formula, space group, case, theory, calculated band-gap energy [eV], observed
NaAg3VTe4, P-43m, -, sX-LDA, 0.00, -
Sc4NiPt3Cu4Sn4, P-43m, (001) in-plane biaxial strain of +3%, LDA, 0.00, -
ScLiAlSn, Pmmm, lattice fixed to that of ScAgAlSn, HSE12s, 0.00, -
Hf5C4O, Immm, -, OFR2, 0.00, -
WSSe, P-6m2, (0001) in-plane biaxial strain of -1%, GW (G₀W₀@PBE), 1.41, "WSSe (P3m1): optical gap = 1.9 eV (film, 1 layer, 0 K, photoluminescence)"
silver orthophosphate, P-43m, -, HSE06, 1.42, -
silver metagermanate, Cc, -, r2SCAN0, 2.80, Ag2GeO3 (phase not stated): band gap = 1.8 eV
lanthanum yttrium oxide, R-3, -, HSE06, 5.55, -
RhSi4O10, P4/ncc, -, r2SCAN+D3(BJ), 1.32, -
Pb3SnO, Pm-3m, -, PBEsol+SOC, 0.00, -
C16H10ZnN4O2, P-1, 2 GPa, HSE06+D3, 3.30, -
W2MoSe3STe2, P1, "Cm-type order, 42% pairs of dissimilar atoms", M06-SX, 1.49, -